First-principles data

With HSE06, we obtain for ordered RbNaAuSb0.5P0.5 (Pm, #6) a calculated E_g (direct) of 1.363 eV and a median of the optical transition energies of 3.414 eV.

With PET-OMat-S+D3(BJ) (machine-learned potential), we obtain for C12H12O4 (C2/m, #12) (at 1.5 GPa) a mean atomic volume of 8 A^3/atom. Experiment gives C12H12O4 (C2/m) at ambient pressure a volume of 9.20 Å³/atom (293 K, diffraction).